DFT results

BiTe2Cl4 (P-1)
functional: r2SCAN+D3(BJ)
volume: 32.5 Å³ per atom

Zr$_4$NO (I4$_1$md), ε_[001] = -3%, uniaxial
functional: DFT-PBEsol
volume: 15.4 Å³ per atom

Al$_2$NiMn (P4/mmm)
functional: MACE-MPA-0 (machine-learned potential)
remark: without LO-TO splitting
maximum zone-center phonon frequency (no LO-TO splitting): 275 cm-1

Rh$_2$FeS$_4$ (P-1), +2% axial strain along [001] at fixed cross-section
functional: PET-OMat-S (machine-learned potential)
E$_{strained}$ − E$_{unstrained}$: 2.963 meV per atom
uniaxial tensile stress (negative in compression): 2.781 GPa

HgPbCaO$_2$Cl$_2$ (Cm)
functional: DFT-PBEsol
bulk elastic modulus: 47 GPa

ZnPdPt$_2$Mg$_4$ (R-3m)
functional: DFT (r2SCAN)
theoretical density: 8.637 g/cm³
nearest-neighbor distance averaged over all atoms: 2.715 Å
unit-cell parameter a: 4.469 Å
c: 21.98 Å
mean distance d$_{avg}$ of the 8 nearest atoms from the Zn site: 2.764 Å

CdAg$_6$Ge (P4/mmm)
functional: DFT (r2SCAN)
calculated VBM–CBM gap: 0.00 eV

IrMn$_2$Cr (Fm-3m)
functional: MS-PBEl
remark: doubtful
E$_{form}$: -0.27 eV per atom

Y2SiO5 (Pnma)
functional: hybrid DFT (HSE06)
calculated VBM–CBM gap: 6.19 eV
expt.: Y2SiO5 (C2/c): optical gap = 6.69 eV (8 K)

GaMnCuS$_3$ (P1), parallel (FM) spin order
functional: WC
magnetization M: 0.83 μB per atom

Rb2PbBr2I2 (I4/mmm)
functional: vdW-DF3-opt2
lowest Γ-point phonon frequency excluding acoustic modes (imaginary reported as negative): 11.01 cm-1

fluorite-type SnO$_2$
functional: vdW-DF2
volume: 12.0 Å³ per atom
expt.: SnO2 (P42/mnm): volume = 11.97 Å³/atom (diffraction)

Si2GeSn (Pmm2), +4.5% biaxial strain in the (001) plane
functional: DFT-PBEsol
lowest Γ-point phonon frequency excluding acoustic modes (imaginary reported as negative): 78.97 cm-1

AgCuC$_4$N$_6$ (Amm2)
functional: DFT (r2SCAN)
electron effective mass: 0.41 m_0

Pd$_3$LaB (Pm-3m)
functional: EV93
density of states N(E) averaged over approximately E$_F$ ± 0.2 eV: 0.867 states/eV per atom

LiH$_4$PCO$_3$ (P2$_1$/c), +2.4% axial strain along [010] at fixed cross-section
functional: HSE06+D3(BJ)
calculated VBM–CBM gap: 7.55 eV

N (Immm)
functional: r2SCANh
calculated VBM–CBM gap: 9.01 eV
expt.: N2 (Pa-3): optical gap = 8.5 eV (film, 6 K, VUV absorption)

AlAu$_2$Zr (P6$_3$/mmc)
functional: DFT (LDA)
density of states N(E) averaged over approximately E$_F$ ± 0.2 eV: 0.493 states/eV per atom

C$_8$H$_{16}$N$_2$O$_8$S$_2$ (P-1), 1.5 GPa
functional: MVS
calculated VBM–CBM gap: 3.83 eV

IrVSi (P-62m)
functional: MACE-MPA-0 (machine-learned potential)
bulk elastic modulus: 221 GPa

HgNa (Pmma), P = 4 GPa, initial space group Cmcm
functional: PET-OMat-S (machine-learned potential)
enthalpy difference with respect to the Pmma structure: 0.000 meV per atom

AuPd (R-3m), (11-20) biaxial strain, ε = +3%
functional: DFT (r2SCAN)
unit-cell parameter a: 2.901 Å
c: 14.22 Å
theoretical density: 15.03 g/cm³
nearest-neighbor distance averaged over all atoms: 2.777 Å
distance from gold to the closest atom in its first coordination shell: 2.777 Å
distance from Au to its farthest first-shell neighbor: 2.915 Å

BiAu$_3$Na$_2$RbAs (R3m)
functional: DFT (r2SCAN)
E$_{form}$: -0.45 eV per atom

CuMgKSe$_2$ (P2/c)
functional: DFT (r2SCAN)
remark: doubtful: it includes the strain energy of another functional's geometry
E$_{form}$: -1.07 eV per atom

SnHf$_2$S$_2$Se$_4$ (P3m1), 3 GPa
functional: r2SCANh
calculated VBM–CBM gap: 1.05 eV

Li$_5$PTe (P4/mmm)
functional: OFR2
electron effective mass: 0.43 m_0

Ni$_6$Pt$_4$YLa (Immm), antiferromagnetic order between adjacent (010) planes
functional: hybrid DFT (HSE06)
density of states N(E) averaged over approximately E$_F$ ± 0.4 eV: 0.259 states/eV per atom
largest atomic spin magnetic moment: 0.764 μB

Ag$_2$TeBr$_6$ (R-3), R3 configuration, 67% heteroatomic pairs
functional: rev-vdW-DF2
ΔE relative to the R-3 ordered structure (67% unlike pairs): 0.015 meV per atom

Cr$_2$Ta$_2$Ti$_2$C$_3$ (C2/m)
functional: MACE-MPA-0 (machine-learned potential)
E$_{form}$: -0.43 eV per atom

Ta$_3$V$_2$TiGe$_3$ (Amm2)
functional: DFT (r2SCAN)
density of states N(E) averaged over approximately E$_F$ ± 0.2 eV: 0.490 states/eV per atom
spin polarisation near the Fermi level: 44.08 %
largest atomic spin magnetic moment: 1.340 μB

Hg2Sn4Se5Te (P3m1)
functional: WC
remark: doubtful: it includes the strain energy of another functional's geometry
E$_{form}$: -0.38 eV per atom

V3Pd2Pt (P4/mmm), +0.8% uniaxial strain along [110]
functional: DFT (r2SCAN)
volume: 13.9 Å³ per atom